YCuOS (P21, No. 4); hybrid DFT (HSE06); calculated lowest direct bandgap: 3.19 eV; calculated fundamental gap including spin–orbit effects: 2.98 eV
ThCr2Si2-type SrCo2P2 (I4/mmm); DFT (r2SCAN); V/N: 16.5 Å³ per atom; vs measured: volume 16.71 Å³/atom (diffraction)
KAg2BiCl6 (R3); r²SCAN+rVV10; hole effective mass in the ab plane: 1.9 m_0; hole mass parallel to the c-axis: 1.4 m_0
Mn2ZnIn (P4/mmm, No. 123); DFT (r2SCAN); E_form: -0.05 eV atom⁻¹
Rb2TeS4 (C2/m, No. 12); r²SCAN+rVV10 shifted to the HSE06 gap; calculated absorption onset relative to the band gap: 0.10 eV; direct-transition absorption onset at α = 10 × 10⁴ cm⁻¹: 2.64 eV; α_dir(589 nm): 0.00 per μm; η_max of an ideal 0.5 μm thick solar cell (direct transitions only): 12.4 %
Na2YbNb2O7 (Imm2, No. 44); DFT (r2SCAN); net magnetization: 0.02 μB/atom
Ni4Rh5 (I4/mmm); DFT (r2SCAN); mean Bader atomic volume of nickel: 10.6 Å^3; mean Bader atomic volume of rhodium: 14.2 Å^3
PtTi3Se6 (R-3); DFT (r2SCAN); V/N: 20.4 Å³ per atom
BiO(NO3) (Aem2, No. 39); r²SCAN+rVV10; C44: 15.2 GPa; C55: 25.0 GPa; C66: 25.7 GPa
CaLa (P4/nmm, No. 129); DFT (r2SCAN); max. atomic-sphere spin moment m_s: 0.06 μ_B
Lu4Ir7Ge6 (Im-3m, No. 229); DFT (r2SCAN); shear modulus G: 110 GPa; Young's modulus of elasticity: 274 GPa; Poisson's ratio: 0.25; ρ_calc: 14.6 g/cm^3; B: 183 GPa; Ranganathan–Ostoja-Starzewski anisotropy index: 0.01
BaLaCuCmO5 (Cmmm, No. 65); DFT (r2SCAN); hull distance: 5 meV atom⁻¹; atomisation energy per atom: 5.93 eV atom⁻¹; ρ_calc: 8.32 g/cm^3; total magnetization: 0.00 μB per formula unit
Pb(OH)Br (Pnma); DFT (r2SCAN); C44: 9.1 GPa; C55: 11.4 GPa; C66: 12.4 GPa
HgTl2S (R3m, No. 160); r²SCAN+rVV10; ⟨q_Bader⟩(Hg): -0.09 e; ⟨q_Bader⟩(Tl): 0.51 e; ⟨q_Bader⟩(S): -0.94 e
KPbInBr6 (P-31c); r²SCAN+rVV10; barycentre of the filled part of the In 5s band referenced to the valence band edge E_v: -5.70 eV; In 5p orbital occupancy per atom: 1.5; Br 4p orbital occupancy per atom: 5.4; barycentre of the filled part of the Br 4p band referenced to the valence band edge E_v: -1.42 eV
BaCa6V4O17 (R-3m); DFT (r2SCAN); electron density-of-states effective mass: 31 m_0; electron effective density of states (Nc) at room temperature: 4.2e+21 per cm³; splitting between the lowest and second-lowest conduction bands: 0.00 eV; density of states effective mass of holes: 24 m_0; N_v at room temperature: 2.9e+21 per cm³; ΔE(VB1–VB2): 0.00 eV
Y4RuZn3 (P4/mmm); DFT (r2SCAN); yttrium 4d density of states at the Fermi energy per eV per yttrium atom: 0.91; ruthenium 4d density of states at the Fermi energy per eV per ruthenium atom: 0.42; zinc 3d density of states at the Fermi energy per eV per zinc atom: 0.017
Mn6(PO4)4·H2O (Cc, No. 9); r²SCAN+U; net magnetization: 0.00 μB/atom
Ca2Au2In3 (C2/m, No. 12); DFT (r2SCAN); mean Bader atomic volume of calcium: 14.9 Å^3; mean Bader atomic volume of gold: 30.3 Å^3; mean Bader atomic volume of indium: 26.3 Å^3
Sr2Pd3CuZn4 (P-4m2, No. 115); DFT (r2SCAN); L*: 86; CIE 1976 a* coordinate: -2; CIELAB b*: 12; chroma (C*_ab): 12
C15 CaPt2; DFT (r2SCAN); L*: 80; CIE 1976 a* coordinate: 0.00; CIELAB b*: 6; chroma (C*_ab): 6
TaMo5 (Cmmm, No. 65); DFT (r2SCAN); ρλ product along the least favorable axis: 9.13 ×10⁻¹⁶ Ω m²
K2PbNpO6 (Fm-3m); DFT (r2SCAN); hull distance: 4 meV atom⁻¹; atomisation energy per atom: 4.78 eV atom⁻¹; ρ_calc: 6.82 g/cm^3; energy of formation including the spin-orbit interaction: -2.192 eV atom⁻¹
Tl3IrF6 (Immm, No. 71); r²SCAN shifted to the HSE06 gap; refractive index n (λ → ∞): 1.82; ε_∞: 3.33; n at 589 nm: 1.87; birefringence Δn at long wavelengths: 0.041; double refraction for 589 nm light: 0.048; Abbe's number: 26